First-principles data

## Ag2UF8 in I4/mmm
PBEsol results
lowest optical-branch frequency at the BZ center (negative for an imaginary mode): -54.28 1/cm

## YCrFeCoC in Pmmm, No. 47
LDA results
density of states within about 0.2 eV of the Fermi energy: 0.956 states/eV per atom
spin polarization near the Fermi level: -8.95 %
highest spin moment of any atom: 1.080 μ_B

## ErLuNi2Ga4 in Amm2, No. 38
PBEsol results
average volume per atom: 16 Å3/atom

## Co9Cu5 in Amm2, No. 38
SevenNet-0 (machine-learned potential) results
lowest optical-branch frequency at the BZ center (negative for an imaginary mode): 80.56 1/cm

## CdHg2ZnTe4 in P-4m2, No. 115
PET-MAD-S 1.6+D3(BJ) (machine-learned potential) results
polycrystalline shear modulus in the Voigt-Reuss-Hill approximation: 14.71 GPa
VRH Young's modulus: 39.65 GPa
elastic constant C11: 66.64 GPa
elastic constant C12: 24.55 GPa
elastic constant C13: 38.11 GPa
elastic constant C33: 56.70 GPa

## V2MnSn5Si in C2, No. 5, +3.6% biaxial strain in the (001) plane
PBEsol+DMFT results
calculated E_gap: 0.0 eV

## B2Sc3N4P in I-4m2, No. 119
r2SCAN results
calculated E_gap: 0.6 eV

## SnB2VO6 in R-3, No. 148
HSE06 results
highest spin moment of any atom: 1.012 μ_B

## K2ScTlCl6 in R3, R3 order with 80% unlike pairs
PBE0-1/3 results
remark: doubtful: it includes the strain energy of another functional's geometry
energy per atom referenced to the R3-ordered phase with 100% unlike pairs: -2.819 meV per atom

## MgAl2O4 spinel, -1.5% biaxial strain in the (110) plane, other dimensions held
r²SCANh results
calculated E_gap: 7.3 eV

## NbNO5 in P4/nmm, No. 129
r2SCAN results
B_0: 146 GPa

## layered perovskite Sr2VO4, -0.75% biaxial strain in the (001) plane
r2SCAN results
density of states within about 0.2 eV of the Fermi energy: 0.246 states/eV per atom
spin polarization near the Fermi level: 95.92 %
highest spin moment of any atom: 0.996 μ_B
energy difference ΔE with respect to the unstrained lattice: 1.388 meV per atom
mean in-plane stress (negative in compression): -2.296 GPa

## Ge2SSe3 in P-1
vdW-DF2 results
remark: doubtful: it includes the strain energy of another functional's geometry
ΔE_f: 0.0 eV/atom

## In4GaN5 in I4/m, No. 87, -1.6% uniaxial strain along [100]
HSE06 results
calculated lowest direct bandgap: 2.148 eV
energy difference ΔE with respect to the unstrained lattice: 2.521 meV per atom
stress along the uniaxial loading direction (positive for tension): -4.136 GPa
experimental value: Ga0.2In0.8N (alloy, P63mc): band gap = 0.98 eV (film, 10 K, photoluminescence)

## ZrAg6Al in P4/mmm, No. 123
PBEsol results
average volume per atom: 17 Å3/atom

## Sc3S4 in C2/m, No. 12, -1.5% biaxial strain in the (010) plane
r2SCAN results
density of states within about 0.2 eV of the Fermi energy: 0.290 states/eV per atom
energy difference ΔE with respect to the unstrained lattice: 4.873 meV per atom
mean in-plane stress (negative in compression): -2.470 GPa

## Sn2Pb7Si in Cm, No. 8
r2SCAN results
density of states within about 0.2 eV of the Fermi energy: 0.200 states/eV per atom

## InB4N5 in Imm2
mTASK results
hole conductivity effective mass (directional harmonic mean): 0.998 m0
median photon energy of the optical transitions: 11.87 eV

## Al2AgAuO4 in P-6m2
SevenNet-l3i5 (machine-learned potential) results
polycrystalline shear modulus in the Voigt-Reuss-Hill approximation: 56.46 GPa
VRH Young's modulus: 151.6 GPa
elastic constant C11: 271.5 GPa
elastic constant C12: 97.58 GPa
elastic constant C13: 80.37 GPa
elastic constant C33: 398.5 GPa

## GeH3BCl5PSi in P21/m, at 1 GPa
LDA results
CBM effective mass: 1.75 m0

## Y2S2Se in Immm, No. 71
PBE0-1/3 results
calculated E_gap: 4.0 eV

## HgZn2S2Se in P3m1, No. 156
PBEsol results
remark: without LO-TO splitting
highest phonon wavenumber at q = 0 (without LO–TO splitting): 313 1/cm

## NbW3Ni4Ge4 in Pm, No. 6, -0.75% biaxial strain in the (001) plane
PBEsol results
density of states within about 0.4 eV of the Fermi energy: 0.483 states/eV per atom
energy difference ΔE with respect to the unstrained lattice: 1.678 meV per atom
mean in-plane stress (negative in compression): -2.631 GPa

## delafossite LaCuO2 in R-3m, No. 166, +0.8% biaxial strain in the (10-10) plane
PET-OMat-S (machine-learned potential) results
average volume per atom: 18 Å3/atom
experimental value: unstrained LaCuO2 (R-3m): volume = 18.10 Å³/atom (diffraction)

## 2H-BaNiO3 in P63/mmc, -1% biaxial strain in the (0001) plane
HSE06 results
remark: doubtful
hole conductivity effective mass (directional harmonic mean): 3.523 m0

## Zr8MnNi in C2/m, No. 12, +0.75% uniaxial strain along [010]
r2SCAN results
density of states within about 0.2 eV of the Fermi energy: 1.116 states/eV per atom
energy difference ΔE with respect to the unstrained lattice: 0.613 meV per atom
stress along the uniaxial loading direction (positive for tension): 1.042 GPa

## TlIn4I5 in R-3m
PBEsol results
elastic constant C33: 21.60 GPa
elastic constant C44: 15.53 GPa
isotropic Poisson ratio (VRH): 0.321
aggregate compressional wave velocity V_P: 2.257 km s⁻¹
transverse elastic wave velocity in the polycrystal: 1.158 km s⁻¹
Debye temperature Θ_D from the average sound velocity: 113.2 K

## UCoGa in P-62m, No. 189, +2.4% biaxial strain in the (0001) plane, other dimensions held
LDA results
magnetic moment per atom: 0.3 μB/atom
experimental value: unstrained UCoGa (P-62m): saturation moment per atom = 0.2167 μB (spontaneous magnetization)

## C5H13Cl3N2Mg in P21
SevenNet-0+D3(BJ) (machine-learned potential) results
B_0: 15 GPa

## Sb2S2Se in R-3m
rev-vdW-DF2 results
average volume per atom: 25 Å3/atom

## AlSBr in P2_1/m, No. 11
r2SCAN results
calculated E_gap: 3.5 eV

## CdHgSTe in P3m1, No. 156, +1.5% biaxial strain in the (11-20) plane, other dimensions held
r2SCAN results
average nearest-neighbor distance ⟨d_NN⟩: 2.664 Å
shortest Hg–X distance (X in the first shell): 2.597 Å
largest Hg–ligand distance in the first coordination shell: 2.812 Å